Simulation summary

Q: What does PBEsol give for CuLuO$_2$ (R$\bar{3}$m)?
A: The lowest optical phonon at the zone centre (negative if imaginary) is 109.9 cm⁻¹, the mean electronic relative permittivity is 5.248, the long-wavelength refractive index (mean over directions) is 2.291 and the birefringence (extraordinary less ordinary index) is -0.157.

Task: estimate the PET-MAD-S 1.6 (machine-learned potential) result for ordered Al$_{0.25}$In$_{0.75}$N (P$\bar{4}$3m).
Answer: volume 14 Å³/atom

Task: estimate the PBEsol result for Bi$_3$Au$_4$AgBa$_2$ (P$\bar{4}$m2).
Answer: density of states within about 0.2 eV of the Fermi level 0.304 states/eV per atom

Task: estimate the AM05 result for InLuZn (P-62m) (remark: doubtful).
Answer: density of states within about 0.2 eV of the Fermi level 0.365 states/eV per atom

In the lab, BeO (P63mc) shows a bulk modulus of 222.83 GPa (wurtzite, 298 K, isothermal, Hill average from single-crystal constants, ultrasonic pulse).
Task: estimate the r2SCAN result for wurtzite BeO (P63mc).
Answer: bulk modulus 221 GPa

Task: estimate the PET-OMat-S (machine-learned potential) result for CuPd$_2$As (Fm$\bar{3}$m).
Answer: volume 15 Å³/atom

Q: What does PET-OMAD-S (machine-learned potential) give for GaInZn (P4/nmm)?
A: The elastic constant C44 is 14.34 GPa, the Poisson's ratio (Hill average) is 0.354, the longitudinal speed of sound in a polycrystal is 3.264 km/s, the transverse speed of sound in a polycrystal is 1.553 km/s and the elastic Debye temperature is 193.8 K.

Task: estimate the PBEsol result for Y3GaAl2N6 (P3m1) (remark: without LO-TO splitting).
Answer: top optical phonon 780 cm-1

Q: What does HSE06 give for PdMn$_2$Ti$_3$ (P4/mmm) (cell parameters taken from Hf$_3$Mn$_2$Pd)?
A: The lowest optical phonon at the zone centre (negative if imaginary) is 87.26 cm⁻¹.

In the lab, unstrained CoSi (P213) shows a highest zone-centre phonon of 420 cm⁻¹ (single crystal, infrared reflectivity).
Q: What does MACE-MPA-0 (machine-learned potential) give for CoSi (Pnma) ((001) plane strained biaxially by +2.4%) (remark: without LO-TO splitting)?
A: The top optical phonon is 362 cm-1.

Task: estimate the HSE06 result for RuCa$_2$H$_6$ (Fm$\bar{3}$m).
Answer: calculated smallest direct gap 3.874 eV

Task: estimate the LDA result for YMgNO (P4/mmm).
Answer: calculated band gap 0.9 eV

Q: What does r2SCAN give for ordered Sr$_{0.5}$Ca$_{0.5}$O$_2$ (C2/m)?
A: The volume is 14 Å³/atom.

Q: What does HSE03 give for MgCdSeS (Pmm2) (-2.25% biaxial strain in the (001) plane)?
A: The calculated band gap is 1.3 eV.

Task: estimate the CAM-B3LYP result for HgCN2 (P21/c) (+1.5% biaxial strain in the (010) plane).
Answer: calculated smallest direct gap 6.622 eV

Task: estimate the r2SCAN result for CuLi$_2$P (F$\bar{4}$3m).
Answer: hole mass (harmonic mean over directions) 0.256 m_e

Q: What does r2SCAN give for BeTe (F-43m)?
A: The volume is 23 Å³/atom.

Q: What does vdW-DF-cx give for Cd2HgBe2Se5 (R3m)?
A: The calculated smallest direct gap is 0.470 eV.

Q: What does HSE06 give for Ruddlesden-Popper TiSr$_2$O$_4$ (+4.5% shear deformation between [100] and [001])?
A: The calculated smallest direct gap is 3.616 eV.

Q: What does HSEsol give for CdTl$_2$F$_4$ (I4/mmm)?
A: The calculated smallest direct gap is 4.730 eV and the hole mass (harmonic mean over directions) is 1.664 m_e.

Q: What does r2SCAN give for PtPd$_2$Cs$_2$Se$_4$ (Fmmm) (under biaxial strain of +1.5% in the (010) plane, other dimensions fixed)?
A: The lowest optical phonon at the zone centre (negative if imaginary) is 41.12 cm⁻¹, the mean electronic relative permittivity is 6.297 and the long-wavelength refractive index (mean over directions) is 2.509.

Q: What does PBEsol give for C$_3$Si$_5$Ge$_8$ (R3m)?
A: The density of states within about 0.4 eV of the Fermi level is 0.115 states/eV per atom, the shear modulus (Hill average) is 60.10 GPa, the Young's modulus (Hill average) is 148.8 GPa, the elastic constant C11 is 165.5 GPa, the elastic constant C12 is 54.01 GPa and the elastic constant C13 is 47.40 GPa.

Q: What does SevenNet-l3i5 (machine-learned potential) give for Pb$_2$O$_3$ (P2$_1$/c) (uniaxial strain ε = +1% along [100])?
A: The energy relative to the unstrained cell is 0.497 meV/atom and the uniaxial stress, positive in tension is 0.977 GPa.

Task: estimate the HSE06 result for TiCoCuSn (F-43m).
Answer: calculated band gap 0.3 eV